Simulation summary

* N2Zr3 (space group R-3m): r²SCAN density of states within about 0.2 eV of the Fermi level 0.426 states/eV per atom
* HfGe2 (space group Cmcm), +2% uniaxial strain along [001]: r²SCAN density of states within about 0.2 eV of the Fermi level 0.252 states/eV per atom, energy relative to the unstrained cell 4.108 meV/atom, uniaxial stress, positive in tension 3.658 GPa
* AlMg3 (space group Fm-3m): AM05 density of states within about 0.2 eV of the Fermi level 0.392 states/eV per atom, mean Fermi velocity 11.40 10⁵ m/s
* Ge3Pb4Si (space group R3m): HISS density of states within about 0.2 eV of the Fermi level 0.309 states/eV per atom
* Hf3Sb (space group Pm-3n): AM05 density of states within about 0.2 eV of the Fermi level 1.147 states/eV per atom
* Mg3Cu2Ag3 (space group P-62m), on the lattice of Mg3Pd2Ag3: HSE density of states within about 0.2 eV of the Fermi level 0.264 states/eV per atom
* La2Ru2Zn (space group Immm): LDA (VWN) density of states within about 0.2 eV of the Fermi level 0.621 states/eV per atom
* L12 Pt3Ag (space group Pm-3m): r²SCAN+SOC density of states within about 0.2 eV of the Fermi level 0.939 states/eV per atom
* rutile-type IrO2, +2% [100] uniaxial strain: mBEEF density of states within about 0.2 eV of the Fermi level 0.485 states/eV per atom, energy relative to the unstrained cell 1.543 meV/atom, uniaxial stress, positive in tension 2.566 GPa
* AuCo4Lu (space group F-43m): vdW-DF (remark: doubtful) density of states within about 0.2 eV of the Fermi level 1.334 states/eV per atom
* GeMnSr (space group P4/nmm), -2% [001] uniaxial strain: GGA-PBEsol density of states within about 0.2 eV of the Fermi level 0.687 states/eV per atom, spin polarisation near the Fermi level -33.84 %, largest spin moment on one atom 2.290 μB, energy relative to the unstrained cell 0.887 meV/atom, uniaxial stress, positive in tension -0.580 GPa; vs experiment: unstrained GeMnSr (P4/nmm): ordered moment = 3.29 μB (for Mn, at a low temperature, by neutron diffraction)
* B2Ir2LaN (space group I4/mmm), +1.6% [001] uniaxial strain: optB88-vdW density of states within about 0.2 eV of the Fermi level 0.198 states/eV per atom, energy relative to the unstrained cell 2.174 meV/atom, uniaxial stress, positive in tension 3.730 GPa
* Ge3PbSi (space group Imm2), +3% uniaxial deformation along [010], cell otherwise fixed: mBEEF density of states within about 0.2 eV of the Fermi level 0.075 states/eV per atom
* NTi3Zn (space group Pm-3m): HISS+SOC density of states within about 0.2 eV of the Fermi level 0.444 states/eV per atom
* ZrNbMo2Ge2 (space group P4mm): HSEsol density of states within about 0.2 eV of the Fermi level 0.482 states/eV per atom
* CuIr2Zn (space group P4mm): HSE density of states within about 0.2 eV of the Fermi level 0.458 states/eV per atom, mean Fermi velocity 5.022 10⁵ m/s, shear modulus (Hill average) 100.5 GPa, Young's modulus (Hill average) 257.6 GPa, elastic constant C11 416.9 GPa, elastic constant C12 101.5 GPa